Relaxed structures from a DFT study of interstitial Mn in NbO2 (I41/a)

They can include metastable forms and reference structures, such as a clean host or a free molecule. Learned potentials proposed many of the starting structures, and made any amorphous part.

A periodic cell (MnNb32O64, charge +5), relaxed in DD-RSH-CAM with forces of up to 0.12 eV/Å left:
97
Lattice="-6.8629 -6.8629 -2.9952 -6.8629 6.8629 -2.9952 0 0 -11.981" pbc="T T T"
O -12.002 0.22 -16.523
Nb -8.797 -1.696 -15.084
O -7.036 -5.081 -14.986
O -10.654 -1.731 -14.983
O -7.022 1.766 -14.983
O -10.096 1.665 -14.906
Nb -5.083 5.022 -13.758
Nb -5.123 -1.582 -13.716
Nb -8.535 1.706 -13.658
O -12.163 0.195 -13.563
O -5.102 -3.584 -13.43
O -8.589 -3.065 -13.449
O -8.588 -0.354 -13.425
O -5.117 0.399 -13.43
O -8.709 3.659 -13.394
O -5.098 3.052 -13.332
Nb -5.271 -5.167 -12.166
Nb -1.798 -1.708 -12.167
O -6.442 5.095 -12.211
Nb -8.407 -1.772 -12.091
O -10.764 -1.671 -11.964
O -6.556 -1.704 -12.007
O -3.747 -1.677 -11.963
Nb -12.116 1.42 -11.988
O -9.94 1.539 -12.012
O -7.186 1.664 -11.985
Mn -10.339 3.343 -11.984
O -7.181 -5.042 -11.929
Nb -5.29 1.609 -11.879
O -3.201 1.743 -11.926
Nb -8.33 5.222 -11.8
O -8.786 3.542 -10.665
Nb -1.676 1.582 -10.601
O -8.626 -2.989 -10.515
O -8.579 -0.408 -10.493
O -1.667 -0.288 -10.469
O -5.153 0.334 -10.478
O -5.237 3.124 -10.535
Nb -5.498 5.087 -10.505
Nb -11.832 -1.677 -10.441
Nb -5.11 -1.734 -10.442
O -12.054 0.328 -10.407
O -4.993 -3.859 -10.298
Nb -8.573 1.53 -10.276
Nb -8.514 5.143 -9.23
O -7.177 -5.154 -9.027
O -6.571 -1.774 -9.041
O -10.599 -1.684 -8.994
O -3.594 -1.658 -8.974
O -10.083 1.653 -8.979
O -7.056 1.723 -9.047
O -3.097 1.795 -9.044
Nb -8.521 -1.724 -8.824
Nb -5.009 1.74 -8.844
O -6.526 5.186 -8.806
O -8.542 -3.09 -7.565
O -8.492 -0.341 -7.58
O -5.163 0.206 -7.562
Nb -8.565 1.863 -7.623
O -8.545 3.747 -7.567
O -5.093 -3.937 -7.516
Nb -5.111 -1.785 -7.485
O -1.703 -0.109 -7.521
O -12.057 0.36 -7.487
O -5.196 3.243 -7.495
Nb -1.817 1.809 -7.331
Nb -5.312 1.698 -6.227
O -10.378 -1.683 -6.132
O -3.738 -1.73 -6.064
O -7.208 -5.12 -6.034
O -6.519 -1.741 -5.995
O -9.944 1.711 -6.034
O -7.224 1.687 -5.982
O -6.526 5.184 -6.013
O -3.294 1.745 -5.918
Nb -8.434 5.157 -5.909
Nb -5.31 -5.076 -5.782
Nb -8.47 -1.711 -5.803
Nb -11.843 1.758 -5.801
O -5.174 3.11 -4.695
O -1.726 -0.32 -4.579
Nb -1.775 1.57 -4.627
O -8.609 3.66 -4.617
O -5.157 -3.731 -4.504
O -8.573 -3.193 -4.51
O -8.554 -0.214 -4.536
O -5.142 0.397 -4.484
Nb -5.137 -1.47 -4.379
Nb -8.568 -5.145 -4.258
Nb -8.582 1.725 -4.313
Nb -5.152 5.075 -4.306
O -3.628 -1.693 -3.079
O -6.634 -1.673 -3.017
O -3.134 1.794 -3.009
Nb -5.001 2.1 -3.05
O -6.729 5.087 -2.958
O -1.736 -0.207 -1.616

A periodic cell (MnNb32O64, charge +5, net moment 2 μB), relaxed in DD-RSH-CAM with forces of up to 0.17 eV/Å left:
97
Lattice="-6.8629 -6.8629 -2.9952 -6.8629 6.8629 -2.9952 0 0 -11.981" pbc="T T T"
O -11.999 0.218 -16.546
Nb -8.8 -1.702 -15.081
O -7.052 -5.074 -14.987
O -10.667 -1.735 -14.972
O -7.043 1.757 -14.954
O -10.12 1.653 -14.898
Nb -5.085 5.021 -13.753
Nb -5.122 -1.623 -13.734
Nb -8.569 1.737 -13.628
O -5.107 -3.597 -13.452
O -12.152 0.204 -13.524
O -8.592 -3.057 -13.441
O -8.585 -0.369 -13.426
O -5.118 0.386 -13.448
O -8.684 3.675 -13.405
O -5.118 3.053 -13.317
Nb -5.286 -5.162 -12.195
Nb -1.791 -1.709 -12.157
O -6.446 5.123 -12.199
Nb -8.381 -1.753 -12.087
Nb -12.106 1.396 -12.078
O -10.76 -1.689 -11.97
O -6.528 -1.714 -12.021
O -3.753 -1.688 -11.979
O -9.997 1.47 -11.984
O -7.197 1.65 -11.988
O -7.189 -5.073 -11.941
Nb -5.303 1.547 -11.927
O -3.221 1.746 -11.918
Nb -8.353 5.239 -11.776
Nb -1.692 1.582 -10.594
O -8.662 3.551 -10.592
O -8.602 -3.001 -10.51
O -8.56 -0.428 -10.491
O -1.652 -0.282 -10.503
O -12.092 0.326 -10.478
O -5.151 0.337 -10.483
O -5.251 3.103 -10.522
Nb -5.495 4.987 -10.51
O -5.098 -3.896 -10.357
Nb -11.811 -1.673 -10.445
Nb -5.082 -1.74 -10.435
Nb -8.653 -5.045 -10.323
Nb -8.595 1.559 -10.289
Nb -8.484 5.147 -9.218
O -7.061 1.676 -9.058
Mn -3.525 -3.431 -8.985
O -6.542 -1.763 -9.025
O -10.594 -1.671 -8.995
O -3.568 -1.468 -8.974
O -10.084 1.623 -8.976
O -3.101 1.776 -9.006
O -7.13 -5.067 -8.936
Nb -8.494 -1.712 -8.83
Nb -5.03 1.729 -8.818
O -6.512 5.152 -8.812
O -8.554 -3.085 -7.579
O -8.482 -0.341 -7.575
Nb -8.565 1.866 -7.623
O -8.541 3.744 -7.557
O -5.065 -3.958 -7.542
Nb -5.082 -1.777 -7.493
O -1.632 -0.084 -7.469
O -5.177 0.213 -7.532
O -12.063 0.367 -7.52
O -5.19 3.243 -7.492
Nb -5.329 1.706 -6.212
O -10.379 -1.678 -6.127
O -3.732 -1.718 -6.056
O -7.223 -5.118 -6.026
O -6.515 -1.765 -5.994
O -9.947 1.714 -6.033
O -7.234 1.7 -5.97
O -6.522 5.185 -6.015
O -3.277 1.772 -5.938
Nb -8.425 5.152 -5.897
Nb -5.323 -5.066 -5.83
Nb -8.462 -1.712 -5.803
Nb -11.847 1.744 -5.84
O -5.179 3.121 -4.689
O -1.716 -0.303 -4.556
Nb -1.781 1.573 -4.616
O -8.612 3.653 -4.609
O -5.157 -3.743 -4.533
O -8.591 -3.195 -4.509
O -8.556 -0.216 -4.528
O -5.144 0.401 -4.487
Nb -5.135 -1.47 -4.393
Nb -8.594 1.723 -4.296
Nb -5.145 5.082 -4.307
O -3.625 -1.697 -3.09
O -6.638 -1.68 -3.028
O -3.151 1.796 -3.007
Nb -5.023 2.106 -3.046
O -6.722 5.086 -2.966
O -1.745 -0.208 -1.606
Nb -1.724 1.72 -1.254

A periodic cell (MnNb32O64, charge +4, net moment 5 μB), relaxed in DD-RSH-CAM:
97
Lattice="-6.8629 -6.8629 -2.9952 -6.8629 6.8629 -2.9952 0 0 -11.981" pbc="T T T"
Nb -11.863 -1.417 -16.701
O -12.044 0.467 -16.284
O -10.547 -1.605 -14.951
Nb -8.651 -1.358 -15.012
O -10.208 1.737 -15.007
O -7.03 -5.15 -14.939
O -7.029 1.879 -14.794
O -6.676 5.055 -14.812
Nb -8.704 1.474 -13.679
Nb -8.544 -4.999 -13.626
Nb -5.118 -1.92 -13.611
O -12.084 0.269 -13.503
O -5.138 0.258 -13.464
O -5.019 3.238 -13.542
O -8.661 3.716 -13.515
O -5.166 -3.779 -13.448
O -8.603 -3.03 -13.405
Mn -6.844 3.458 -13.391
O -8.631 -0.423 -13.256
Nb -1.914 -1.665 -12.156
Nb -5.144 1.632 -12.169
O -7.25 1.898 -12.082
O -6.428 4.976 -12.072
O -7.237 -5.097 -11.959
O -6.573 -1.761 -11.962
O -9.978 1.706 -11.988
O -3.135 1.751 -11.99
O -10.639 -1.762 -11.948
O -3.779 -1.687 -11.928
Nb -11.884 1.712 -11.888
Nb -8.421 -1.834 -11.829
Nb -5.303 -5.098 -11.693
O -5.175 0.351 -10.641
O -8.661 -3.188 -10.477
O -8.601 -0.277 -10.546
O -1.677 -0.238 -10.455
O -12.059 0.229 -10.48
O -5.104 3.03 -10.527
O -5.205 -3.661 -10.41
Nb -8.574 1.692 -10.367
O -8.555 3.842 -10.441
Nb -5.131 4.915 -10.411
Nb -5.178 -1.595 -10.231
O -6.792 -1.686 -9.062
Nb -1.684 -1.588 -9.11
O -7.107 -5.162 -9.021
O -10.679 -1.709 -9.015
O -3.138 1.636 -8.998
O -7.05 1.708 -9.03
O -10.066 1.797 -9.008
O -6.524 5.113 -9.002
Nb -8.725 -1.719 -8.862
O -3.629 -1.686 -8.936
Nb -5.03 1.362 -8.945
Nb -5.207 -1.571 -7.684
O -11.989 0.394 -7.697
Nb -8.571 1.757 -7.663
O -5.188 -3.627 -7.537
O -8.598 -3.267 -7.515
O -8.553 -0.194 -7.481
O -5.164 3.028 -7.486
O -8.552 3.783 -7.533
Nb -5.174 4.915 -7.532
O -1.711 -0.361 -7.423
Nb -11.993 -1.555 -7.259
O -5.153 0.38 -7.271
Nb -1.76 1.631 -7.309
Nb -5.296 -5.125 -6.249
Nb -8.403 -1.747 -6.224
O -7.194 -5.104 -6.007
Nb -1.906 -1.789 -5.96
O -10.36 -1.66 -6.003
O -6.507 -1.744 -5.953
O -3.759 -1.74 -5.985
Nb -11.86 1.407 -6.018
O -9.982 1.678 -5.975
O -3.253 1.697 -5.996
O -7.214 1.758 -5.98
O -6.535 5.117 -5.985
Nb -8.466 5.171 -5.769
Nb -5.331 1.736 -5.719
O -8.522 -0.338 -4.689
Nb -1.727 1.605 -4.655
O -5.154 -3.82 -4.485
O -8.526 -2.995 -4.46
O -1.701 -0.381 -4.536
O -5.185 0.196 -4.462
O -8.568 3.66 -4.455
O -5.119 3.258 -4.427
Nb -8.508 -4.901 -4.331
Nb -5.168 -1.921 -4.323
Nb -8.595 1.606 -4.262
Nb -4.932 1.706 -3.129
O -3.628 -1.754 -3.041
O -3.042 1.707 -2.95
O -6.651 -1.686 -2.933
O -1.646 -0.169 -1.496

A periodic cell (MnNb32O64, charge +3, net moment 6 μB), relaxed in DD-RSH-CAM with forces of up to 0.14 eV/Å left:
97
Lattice="-6.8629 -6.8629 -2.9952 -6.8629 6.8629 -2.9952 0 0 -11.981" pbc="T T T"
Nb -11.887 -1.458 -16.705
O -12.051 0.447 -16.273
Nb -8.672 -1.376 -15.025
O -10.213 1.733 -15.004
O -7.032 -5.151 -14.939
O -10.567 -1.605 -14.935
O -6.679 5.124 -14.869
O -7.036 1.781 -14.846
Nb -8.693 1.443 -13.677
Nb -8.539 -4.937 -13.623
Nb -5.131 -1.926 -13.612
O -5.169 -3.795 -13.451
O -5.118 0.238 -13.479
O -12.084 0.28 -13.483
O -4.877 3.252 -13.541
O -8.738 3.841 -13.472
O -8.604 -3.024 -13.423
Mn -6.825 3.379 -13.376
O -8.642 -0.453 -13.273
Nb -1.919 -1.653 -12.158
Nb -5.128 1.633 -12.208
O -7.246 1.775 -12.068
O -7.225 -5.088 -11.971
O -9.976 1.689 -12.002
O -3.123 1.739 -11.985
O -6.512 5.067 -12.017
O -10.654 -1.765 -11.936
O -6.576 -1.753 -11.946
O -3.802 -1.67 -11.936
Nb -11.871 1.714 -11.877
Nb -8.432 -1.775 -11.765
Nb -5.296 -5.1 -11.689
O -5.185 0.37 -10.641
O -8.545 3.758 -10.581
O -8.657 -3.202 -10.486
O -8.61 -0.281 -10.543
O -1.701 -0.261 -10.455
O -12.067 0.222 -10.481
O -5.123 3.038 -10.533
O -5.183 -3.654 -10.404
Nb -8.561 1.809 -10.367
Nb -5.154 4.915 -10.424
Nb -5.179 -1.582 -10.242
Nb -1.716 -1.574 -9.093
O -7.097 -5.145 -9.023
O -10.685 -1.72 -9.029
O -6.774 -1.687 -9.044
O -3.143 1.647 -9.005
O -7.047 1.686 -9.027
O -10.071 1.758 -8.995
O -6.558 5.096 -8.988
Nb -8.735 -1.721 -8.897
O -3.599 -1.625 -8.896
Nb -5.026 1.357 -8.948
Nb -5.211 -1.574 -7.673
O -12.009 0.395 -7.686
Nb -8.569 1.816 -7.668
O -5.159 -3.62 -7.532
O -8.584 -3.248 -7.515
O -1.67 -0.333 -7.52
O -8.542 -0.207 -7.494
O -5.168 3.027 -7.484
Nb -5.191 4.915 -7.536
O -8.554 3.745 -7.417
Nb -12.001 -1.547 -7.261
O -5.156 0.385 -7.276
Nb -1.748 1.643 -7.307
Nb -5.278 -5.126 -6.244
Nb -8.42 -1.741 -6.243
O -7.179 -5.088 -6.005
Nb -1.895 -1.784 -5.976
O -10.365 -1.653 -6.019
O -6.512 -1.743 -5.966
O -3.754 -1.739 -5.999
Nb -11.854 1.391 -5.999
O -9.991 1.66 -5.976
O -7.193 1.743 -5.964
O -3.239 1.702 -5.992
O -6.523 5.117 -5.981
Nb -8.468 5.154 -5.771
Nb -5.325 1.733 -5.707
O -8.523 -0.352 -4.697
Nb -1.712 1.566 -4.652
O -5.149 -3.816 -4.484
O -8.533 -2.993 -4.474
O -1.696 -0.36 -4.464
O -5.166 0.2 -4.467
O -5.128 3.249 -4.425
O -8.575 3.648 -4.432
Nb -8.499 -4.91 -4.334
Nb -5.168 -1.92 -4.325
Nb -8.598 1.592 -4.256
Nb -4.916 1.712 -3.102
O -3.642 -1.758 -3.023
O -3.024 1.705 -2.966
O -6.656 -1.688 -2.941
O -1.663 -0.161 -1.506

A periodic cell (MnNb32O64, charge +1, net moment 4 μB), relaxed in DD-RSH-CAM:
97
Lattice="-6.8629 -6.8629 -2.9952 -6.8629 6.8629 -2.9952 0 0 -11.981" pbc="T T T"
Nb -11.871 -1.34 -16.641
O -12.028 0.494 -16.487
O -10.578 -1.637 -14.989
Nb -8.654 -1.376 -15.015
O -10.202 1.652 -15.008
O -7.005 -5.028 -14.946
O -7.002 1.891 -14.785
Nb -5.147 -1.839 -13.686
Nb -8.682 1.432 -13.681
Nb -8.542 -4.954 -13.621
O -8.646 3.636 -13.573
O -12.066 0.166 -13.522
O -5.12 0.273 -13.496
O -4.989 3.214 -13.549
O -8.596 -3.069 -13.431
Mn -6.808 3.42 -13.446
O -5.146 -3.778 -13.271
O -8.643 -0.469 -13.27
O -6.434 4.908 -12.155
Nb -1.936 -1.67 -12.094
Nb -5.146 1.639 -12.146
O -7.246 1.842 -12.084
O -7.197 -5.131 -11.983
O -10.529 -1.822 -11.986
O -6.582 -1.76 -12.005
O -3.782 -1.7 -11.955
O -9.97 1.666 -12.008
O -3.128 1.738 -12.002
Nb -11.89 1.652 -11.904
Nb -5.31 -5.154 -11.698
Nb -8.44 -1.781 -11.716
O -5.19 0.303 -10.664
O -8.58 -0.3 -10.521
O -1.661 -0.251 -10.484
O -12.019 0.158 -10.476
O -5.128 2.987 -10.535
O -8.567 3.817 -10.514
O -5.192 -3.716 -10.428
O -8.618 -3.201 -10.435
Nb -8.58 1.919 -10.362
Nb -5.12 4.91 -10.336
Nb -5.207 -1.631 -10.248
Nb -1.687 -1.668 -9.175
O -7.026 -5.212 -9.023
O -10.695 -1.714 -9.008
O -6.779 -1.718 -9.013
O -3.628 -1.744 -8.999
Nb -5.037 1.335 -8.964
O -3.17 1.615 -9.009
O -10.054 1.731 -8.988
O -7.077 1.674 -9.039
O -6.647 5.137 -9.041
Nb -8.761 -1.71 -8.845
Nb -5.184 -1.6 -7.698
O -1.671 -0.355 -7.667
Nb -8.561 1.929 -7.653
Nb -5.18 4.89 -7.653
O -5.145 -3.693 -7.526
O -8.623 -3.248 -7.517
O -8.587 -0.188 -7.489
O -12.011 0.43 -7.493
O -5.201 2.999 -7.529
O -8.55 3.831 -7.511
Nb -12.006 -1.486 -7.35
O -5.209 0.35 -7.294
Nb -1.762 1.577 -7.253
Nb -5.267 -5.193 -6.24
Nb -8.391 -1.723 -6.243
O -7.147 -5.114 -6.007
O -10.474 -1.662 -6.013
O -6.526 -1.739 -5.974
O -3.698 -1.626 -6.003
Nb -1.845 -1.383 -5.969
O -3.345 1.717 -6.011
O -9.986 1.831 -5.955
O -7.226 1.76 -5.97
O -6.511 5.122 -5.978
Nb -5.305 1.749 -5.733
Nb -8.442 5.15 -5.725
O -5.089 -3.779 -4.706
O -8.608 -0.35 -4.708
Nb -1.721 1.571 -4.721
O -8.556 -3.02 -4.502
O -5.214 0.216 -4.434
O -5.145 3.273 -4.437
O -8.536 3.646 -4.403
Nb -8.495 -4.92 -4.345
Nb -5.124 -1.833 -4.274
O -1.652 -0.375 -4.305
Nb -8.586 1.594 -4.259
Nb -4.894 1.734 -3.144
Nb -4.993 -4.727 -3.003
O -6.726 -1.658 -2.973
O -3.542 -1.712 -3.011
O -3.027 1.702 -2.964
O -6.577 5.077 -2.875
O -1.602 -0.177 -1.458
